Computed values

MACE-MPA-0 (machine-learned potential) run on calcium chloride in P42/mnm, 3 GPa finished: cell volume per atom = 27 A^3/atom; vs measured: CaCl2 (Pnnm) at ambient pressure: volume 28.09 Å³/atom (diffraction)
DFT (PBEsol) run on H2InFeSe4 in Pm finished: cell volume per atom = 19 A^3/atom
GLLB-SC run on ordered W0.5Mo0.5STe, ultrathin sheet finished: directional harmonic mean hole mass ⟨1/mh*⟩⁻¹ = 0.511 m0
PET-MAD-S 1.6 (machine-learned potential) run on Lu2F3Cl3 in P-6m2 finished: wavenumber of the lowest-lying optical phonon at the Brillouin zone centre (negative if imaginary) = -151.6 cm^-1